First-principles data

- MgCdSSe [Pmc2$_1$, no. 26]: r²SCAN atomic volume 25.7 Å^3/atom
- AgAuCd$_2$Ga$_2$Te$_6$ [P1, no. 1]: SOGGA atomic volume 30.8 Å^3/atom
- BeZn$_2$Te$_3$ [Cmc2$_1$, no. 36]: PET-OMat-S+D3(BJ) (machine-learned potential) atomic volume 25.9 Å^3/atom
- 2H-silicon carbide [P6$_3$mc, no. 186], -1.5% uniaxial strain parallel to [0001]: SevenNet-0 (machine-learned potential) atomic volume 10.4 Å^3/atom; vs measured: unstrained SiC (P63mc): volume = 10.34 Å³/atom (diffraction)